Simulation summary

According to Boltzmann equation in PET-OMat, on a structure that the potential relaxed and DFT didn't, MnV2O5 in Cmcm, no. 63 (temperature: 300) (remark: without scattering by spins) has a lattice thermal conductivity along b at 300 K by the Boltzmann equation in a learned potential of 1.63 W/(m K) and a lattice thermal conductivity along c at 300 K by the Boltzmann equation in a learned potential of 3.24 W/(m K).

At the r2SCAN level, Ir2TiAl in I4/mmm, no. 139 (remark: the magnetic order is undecided) shows a net magnetic moment of 0.2 μB per atom.

According to r²SCAN+rVV10, the (110) surface of ZrPd in Cmcm has a work function of 4.3 eV.

At the r²SCAN+rVV10 level, Ta5Sb4 in I4/m, no. 87 shows a ratio of the second-greatest to the greatest of the three principal plasma energies of 0.87, a share of sunlight that a flat surface absorbs of 46 %, a transmittance of daylight through a film 10 nm thick of 26 %, a plasmonic quality −ε1/ε2 at 633 nm of 0.00, a reflectance at 633 nm of 52 % and a contrast of the reflectance between polarisations at 633 nm of 5 points.

According to r²SCAN+rVV10, the (001) face of SrS3 (strontium trisulfide) in Aea2, no. 41 (remark: may be polar) has a surface energy of 0.6 J/m².

At the PBEsol, with the gap widened to HSE06's level, Nb3SBr4Cl3 in P3m1 (carriers: electrons) shows an electronic permittivity with the gap widened to HSE06's of 5.7 and a static permittivity with the gap widened to HSE06's of 7.3.

According to G0W0@r²SCAN, BaY2F8 (BYF) in C2/m, no. 12 (start: r²SCAN) has a least direct gap by G0W0 from r2SCAN of 11.62 eV and an excess of the least direct gap over the band gap by G0W0 from r2SCAN of 0.08 eV.

At the r2SCAN level, InO(OH) (indium oxyhydroxide) in Pmn2_1, no. 31 shows a volume of 10 Å³ per atom. Measurements on InO(OH) (Pmn21) find a volume of 9.80 Å³/atom (diffraction).

According to HSE06 with spin-orbit coupling where it matters, at 300 K, BaZnO2 (barium zincate) in P3_121, no. 152 has a density-of-states mass of the electrons in HSE06 of 0.39 mₑ.

According to an optimally tuned hybrid (PBE-based), MgZnS2 in P-4m2, no. 115 has a tuned share of exact exchange at short range of 35.9 % and a spread of the Wannier function that it's tuned on of 2.04 Å².

According to Boltzmann equation in r²SCAN+U, NiSb2O6 in P42/mnm (temperature: 300) has a mean width of the phonons, as a share of their frequency, at 300 K by the Boltzmann equation in r2SCAN+U of 0.77 % and a share of the lattice thermal conductivity that is tunnelling between modes at 300 K by the Boltzmann equation in r2SCAN+U of 1.14 %.

At the r2SCAN level, Ti4Os5Al in P4/mmm, no. 123 shows a bulk modulus of 262 GPa.

According to HSE06 with independent particles, at long wavelengths, CrVO4-type TiPO4 in Cmcm (wavelength: 193) has a long-wave refractive index by independent particles on HSE06's bands of 1.79 and a long-wave birefringence by independent particles on HSE06's bands of 0.104.

According to r2SCAN, BeZnSi2As4 in I-4, no. 82 has a net magnetic moment of 0.0 μB per atom.

According to r²SCANh, of the electrons alone, at long wavelengths, MgBe2N2 in P-3m1, no. 164 has a birefringence of 0.056 and a refractive index of 2.068.

At the r2SCAN level, Ba5V5O14 in P-3m1, no. 164 shows a shear modulus of 43 GPa and a Young's modulus of 113 GPa.

At the r2SCAN level, Sc6Te2Se in C2/m, no. 12 shows a plasma energy in r2SCAN of 2.16 eV, a resistivity at 300 K of a square wire 8 nm wide in r2SCAN of 78.1 μΩ cm, a phonon-limited resistivity at 77 K by Ziman's formula of 13.68 μΩ cm, a Drude lifetime of the electrons at 300 K in r2SCAN of 12.7 fs, a rise of the phonon-limited resistivity with temperature at 300 K in r2SCAN of 0.359 % per K and a ratio of the highest to the lowest resistivity by direction in r2SCAN of 2.47.

At the r2SCAN level, LiSr3Tl in Cmcm (remark: the magnetic order is undecided) shows a largest atomic moment of 0.10 μB, a magnetisation of 0.00 T, a size of the spin polarisation at Fermi level of 18 % and a lead of parallel spins over the best other order of 1 meV per magnetic atom.

According to r²SCAN+rVV10, SrCaZn in P4/nmm, no. 129 has a bulk modulus of 23 GPa.

According to HSE06, CuGaSiSe4 in I-4 has a computed band gap of 2.6 eV.

At the HSE06, without spin-orbit coupling level, B8O in Cm, no. 8 shows a computed band gap in the photodiode of 3.15 eV.

According to Boltzmann equation in r²SCAN, with Ca's mass set to 137.3, CaNb2O4 in Pbcm, no. 57 (temperature: 300, mass of: Ca, mass: 137.3) has a share of the lattice thermal conductivity that is tunnelling between modes at 300 K by the Boltzmann equation in r2SCAN, with one element's mass changed of 1.16 %, a share of the heat-carrying phonons' scattering that is by four-phonon collisions at 300 K by the Boltzmann equation in r2SCAN, with one element's mass changed of 2.9 %, a free path beyond which half of the heat is carried at 300 K by the Boltzmann equation in r2SCAN, with one element's mass changed of 36.3 nm, a lattice thermal conductivity along a at 300 K by the Boltzmann equation in r2SCAN, with one element's mass changed of 30.25 W/(m K), a lattice thermal conductivity along b at 300 K by the Boltzmann equation in r2SCAN, with one element's mass changed of 8.03 W/(m K) and a lattice thermal conductivity along c at 300 K by the Boltzmann equation in r2SCAN, with one element's mass changed of 28.76 W/(m K).

At the r²SCAN+rVV10 level, Sb3Te2 in R-3m, no. 166 shows a computed band gap of 0.0 eV.

According to r2SCAN, the (100) surface of K5Na3Nb5W3O24 in P1 has a surface energy of 1.0 J/m².

At the rev-vdW-DF2 level, MgAl2SiN4 in I-42m, no. 121 shows a density of 3.17 g/cm³ and an energy above competing phases of 37 meV/atom.

According to r2SCAN, LaPtAl4 in Cmcm, no. 63 has a volume of 20 Å³ per atom.

At the r²SCAN+rVV10 level, BiGa2Se4 in P4/nnc, no. 126 shows a volume of 27 Å³ per atom.

According to Boltzmann equation in r²SCAN, Ca5Ga2As6 in Pbam, no. 55 has a share of the lattice thermal conductivity that is tunnelling between modes at 300 K by the Boltzmann equation in r2SCAN of 10.12 %, a ratio of the best direction's lattice thermal conductivity to the worst's at 300 K by the Boltzmann equation in r2SCAN of 1.95, a lattice thermal conductivity in its worst direction at 300 K by the Boltzmann equation in r2SCAN of 1.96 W/(m K), a mean width of the phonons, as a share of their frequency, in r2SCAN at 300 K of 1.5 % and a mean lattice thermal conductivity at 300 K by the Boltzmann equation in r2SCAN of 2.62 W/(m K).

According to TASK, Ga2AlAsTe3 in Cm, no. 8 has a computed excess of the least direct gap over the band gap in TASK of 0.00 eV.

According to ensemble Monte Carlo (on r²SCAN's valleys corrected by HSE06, with an input set by hand), Cu2SiSe3 in Cc (bands: hse06, direction: fastest, kelvin: 300, field: 20, length: 50, mass: 0.25) (remark: with an input chosen by hand) has a maximum drift velocity of electrons of 0.95 10⁷ cm/s, a field at which electrons reach 90% of their maximum velocity of 21 kV/cm, a fall of the electrons' velocity between the field of its maximum and twice that field of 18 %, a drift velocity of electrons at 20 kV/cm of 0.824 10⁷ cm/s, a mean energy of electrons at 20 kV/cm of 0.077 eV and a mean velocity of electrons over their first 50 nm at 20 kV/cm of 0.71 10⁷ cm/s.

At the r²SCAN+rVV10 level, the (100) face of AgPd3S4 in P4_2/m, no. 84 shows a surface energy of 1.0 J/m².

According to r²SCAN with independent particles and HSE06's gap, at 2000 nm, Ga2SiTe in I-42d, no. 122 (gap: HSE06, wavelength: 2000, thickness: 500) has a refractive index at 2000 nm, if that lies below the direct gap of 3.439 and a birefringence at 2000 nm, if that lies below the direct gap of 0.034.